Simulation summary

Compound  Space group  System  Theory  Remark  net magnetic moment μ [μB/atom]  experiment
L10 FePt  P4/mmm, no. 123  -  HISS  -  1.85  net moment = 1.7 μB/atom
CoNi5 intermetallic  P4/mmm, no. 123  -  optB88-vdW  -  0.77  -
MnGaGe (manganese gallium germanide)  P4/nmm, no. 129  -0.8% axial strain in the [100] direction  LDA+SOC  -  0.67  unstrained MnGaGe (P4/nmm): saturation moment per atom = 0.5533 μB (4.2 K, saturation magnetization)
NaTiSe2 (sodium titanium selenide)  I-4m2, no. 119  -  DFT (PBEsol)  -  0.24  -
NiZrO3 (nickel zirconium oxide)  R-3, no. 148  under biaxial strain of +1% in the (10-10) plane  DFT (PBEsol)  -  0.40  -
Mo2OF8  C2/m, no. 12  -  r²SCAN+rVV10  -  0.18  -
KMoCl6 (potassium molybdenum chloride)  R-3, no. 148  -  DFT (PBEsol)  -  0.12  -
CaFe2S4 (calcium iron sulfide)  I4/m, no. 87  -  DFT (r2SCAN)  -  0.00  -
MgTaCo2 intermetallic  P4/mmm, no. 123  (001) biaxial strain, ε∥ = +1.6%, ε⊥ = 0  DFT-LDA  -  0.09  -
L21 Ru2MnGa  -  -  r²SCAN+rVV10  not the ground state  0.55  -
FeTaF6 (iron tantalum fluoride)  Fm-3m, no. 225  -2% axial strain in the [001] direction  TM  -  0.38  -
TaCo2Al2 intermetallic  Fmmm, no. 69  -  DFT (PBEsol)  -  0.54  -